ordered YIn<sub>0.5</sub>Ga<sub>0.5</sub>O<sub>3</sub> [P-6m2], +1% [11-20] uniaxial strain by r2SCAN meta-GGA -> volume per atom 13.3 Å^3/atom
Rb<sub>3</sub>CoO<sub>3</sub> [P2<sub>1</sub>/c] by PBE+U -> largest local spin magnetic moment μ<sub>spin</sub> 2.920 μ_B
Ba<sub>3</sub>PbS<sub>4</sub> [Pm-3m] by MACE-MPA-0 (machine-learned potential) -> formation energy -1.68 eV atom⁻¹
HfTi<sub>5</sub>N<sub>6</sub> [C2/m], +0.8% [100] uniaxial strain by GFN1-xTB (tight binding) -> E<sub>strain</sub> 0.624 meV atom⁻¹, uniaxial stress σ (positive in tension) 2.195 GPa
HfZrSi2O8 [I-4m2], +3% uniaxial strain along [001] by HSE06@PBE -> calculated smallest direct gap 7.189 eV
Zr<sub>2</sub>RhAuSn<sub>2</sub> [R3m] by MACE-MPA-0 (machine-learned potential) (remark: without LO-TO splitting) -> maximum zone-center phonon frequency (no LO-TO splitting) 189 cm^-1
ordered Cd<sub>2</sub>PbS<sub>2.5</sub>Te<sub>0.5</sub> [P3m1] by GGA-PBE (remark: without LO-TO splitting) -> maximum zone-center phonon frequency (no LO-TO splitting) 271 cm^-1
ordered SnS<sub>1.25</sub>Se<sub>0.75</sub> [Cm], +0.8% [100] uniaxial strain by GGA-PBEsol -> volume per atom 24.5 Å^3/atom
MgZn<sub>5</sub>O<sub>6</sub> [Cm], +2.4% strain along the [100] axis, no transverse cell relaxation by GGA-PBE -> electron band mass 0.18 m0
SrCr<sub>3</sub>Mn<sub>4</sub>O<sub>12</sub> [Im-3] by r2SCAN meta-GGA -> largest local spin magnetic moment μ<sub>spin</sub> 3.580 μ_B
Ta [Im-3m] by AM05 -> density of states within about 0.2 eV of the Fermi energy 1.294 states/eV per atom, average Fermi velocity 6.169 10⁵ m/s, direction-averaged Drude plasma frequency 9.098 eV, orientation-averaged ρλ product 4.128 10⁻¹⁶ Ω m² [experimental value: plasma energy = 7.2 eV (295 K, Drude fit)]
cubic perovskite LaCoO<sub>3</sub>, P = 5 GPa by GGA-PBEsol -> volume per atom 10.7 Å^3/atom [experimental value: LaCoO3 (Pm-3m) at ambient pressure: volume = 11.15 Å³/atom (diffraction)]
GeSb2S2Te2 [R3m], at 2 GPa by rev-vdW-DF2 -> unit-cell parameter a 4.023 Å, unit-cell edge length c 37.62 Å, density 6.003 g/cm3, nearest-neighbor distance averaged over all atoms 2.794 Å, shortest center-to-vertex distance in the S coordination polyhedron 2.576 Å, d<sub>max</sub> from S to its first coordination shell 2.685 Å
Ru<sub>3</sub>Mo [Pmmm] by PET-MAD-S 1.6 (machine-learned potential) -> volume per atom 14.1 Å^3/atom
TaWGe<sub>2</sub> [P4/mmm] by MACE-MPA-0 (machine-learned potential) -> lowest zone-center optical phonon frequency (negative if imaginary) -134.9 cm^-1
CdI2-type HfSe<sub>2</sub> by optB88-vdW -> modulus of rigidity (Hill average) 22.83 GPa, E<sub>VRH</sub> 55.80 GPa, c<sub>11</sub> 117.2 GPa, c<sub>12</sub> 24.06 GPa, c<sub>13</sub> 8.64 GPa
K<sub>2</sub>TaSbO<sub>6</sub> [P4/mmm], +3% strain along the [110] axis, no transverse cell relaxation by GGA-PBEsol (remark: doubtful: the gap is so narrow that the bands may be inverted) -> electron band mass 0.21 m0
rhombohedral LiNbO<sub>3</sub> [R3c] by SevenNet-0 (machine-learned potential) -> volume per atom 11.1 Å^3/atom [experimental value: volume = 10.63 Å³/atom (293 K, diffraction)]
LaCuOSe [P4/nmm], under biaxial strain of -0.8% in the (001) plane by WC -> calculated E<sub>g</sub> 1.47 eV [experimental value: unstrained LaCuOSe (P4/nmm): band gap = 2.8 eV (powder, diffuse reflectance absorption edge)]
InBr<sub>3</sub> [R-3c] by PBEsol+D3(BJ) -> electron band mass 0.28 m0
wurtzite AlN, P = 3 GPa by r2SCAN+D4 -> harmonic average of the effective mass of holes over crystal directions 0.689 m0
Pb8C7Ge [P3m1] by DFT-LDA -> density of states within about 0.4 eV of the Fermi energy 0.180 states/eV per atom
ordered Sc<sub>0.25</sub>Ga<sub>0.75</sub>N [Pm] by GFN1-xTB (tight binding) -> volume per atom 11.9 Å^3/atom
NbCd [Pmma] by optB88-vdW -> density of states within about 0.2 eV of the Fermi energy 0.819 states/eV per atom, average Fermi velocity 3.722 10⁵ m/s